Computed values

Q: What does PET-OMAD-S (machine-learned potential) give for ordered GeS$_{0.8}$Te$_{0.2}$ (C2/m) (remark: without LO-TO splitting)?
A: The highest optical phonon frequency at Γ is 218 cm^-1.

Q: What does HSE06 hybrid DFT give for MoAu$_{6}$Zn (P4/mmm)?
A: The incompressibility is 137 GPa.

Task: estimate the HSE06 hybrid DFT result for ordered Mg$_{0.5}$Zn$_{0.5}$S$_{0.25}$Se$_{0.75}$ (P3m1) (+2% uniaxial deformation along [11$\bar{2}$0]).
Answer: calculated bandgap energy 2.61 eV

Task: estimate the DFT (PBEsol) result for ZnGa$_{2}$S$_{2}$Te$_{2}$ (C2).
Answer: formation energy -0.50 eV per atom

Q: What does RPA@r²SCAN give for Be4S3O (P-43m)?
A: The formation energy is -1.62 eV per atom.

Q: What does r2SCAN meta-GGA give for HfRhAu$_{2}$ (P4/mmm)?
A: The N(E) within ~0.2 eV of E$_{F}$ is 0.793 states/eV per atom and the average electron speed at the Fermi level is 2.863 10⁵ m/s.

Experimentally, unstrained MgO (periclase, Fm-3m) has a refractive index of 1.735 (at 589 nm). Experimentally, unstrained MgO (rocksalt, Fm-3m) has an electronic permittivity of 2.95 (single crystal, 295 K, infrared reflectance).
Task: estimate the r2SCAN meta-GGA result for magnesia (P3m1) (strained +2.4% in shear between [1$\bar{1}$00] and [11$\bar{2}$0]).
Answer: lowest ω$_{opt}$(Γ) (< 0 if imaginary) 85.06 cm^-1, average high-frequency dielectric constant 2.832 and static refractive index n(0) averaged over directions 1.683

Q: What does WC give for Au$_{2}$AgAl (P4/mmm) (remark: doubtful)?
A: The average electron speed at the Fermi level is 9.707 10⁵ m/s.

Q: What does r2SCAN meta-GGA give for Zr$_{3}$Ga (Pm$\bar{3}$n)?
A: The N(E) within ~0.2 eV of E$_{F}$ is 1.065 states/eV per atom.

Task: estimate the PET-OMAD-S (machine-learned potential) result for ordered Mg$_{0.5}$Zn$_{1.5}$Cu (P6/mmm) (remark: without LO-TO splitting).
Answer: highest optical phonon frequency at Γ 310 cm^-1

Task: estimate the SOGGA result for MgW$_{2}$Si$_{2}$ (P4/mbm).
Answer: atomic volume 14.4 Å^3/atom

As measured, TaIrGe (F-43m) has a = 5.966 Å (cubic half-Heusler (LiAlSi-type), powder XRD).
Task: estimate the r2SCAN meta-GGA result for half-Heusler TaIrGe.
Answer: density 13.79 g/cm³, avg. NN distance r$_{NN}$ 2.593 Å, unit cell dimension a 5.987 Å and avg. NN distance at the Ge site (4 neighbors) 2.593 Å